- molybdic anhydride (space group P4/nmm, No. 129): SevenNet-0 (machine-learned potential) atomic volume 14.8 Å³/atom [observed: MoO3 (Pnma): volume = 12.68 Å³/atom (293 K, diffraction)]
- MgCdSi2As4 (space group I-4): r2SCAN atomic volume 23.7 Å³/atom
- WMoS4 (space group P-6m2): LDA atomic volume 17.0 Å³/atom
- SnGeS$_{3}$Se (space group P3m1, No. 156), superlattice, 1/1 stacking: PET-MAD-S 1.6+D3(BJ) (machine-learned potential) atomic volume 22.1 Å³/atom
- Zn$_{3}$Hg$_{2}$CdS$_{6}$ (space group Cm, No. 8): Stillinger-Weber (force field) atomic volume 22.3 Å³/atom
- PdNiPt$_{2}$Ge$_{4}$ (space group Pm, No. 6), superlattice, 1/1 stacking: SevenNet-l3i5 (machine-learned potential) atomic volume 16.0 Å³/atom
- ordered Nb$_{3}$Al$_{0.5}$Ga$_{0.5}$ (space group Pm$\bar{3}$, No. 200), superlattice, 1/1 stacking: PET-MAD-S 1.6 (machine-learned potential) atomic volume 17.4 Å³/atom
- PdNiCo$_{2}$GeSi$_{3}$ (space group Pm, No. 6), superlattice, 1/1 stacking: LDA atomic volume 12.3 Å³/atom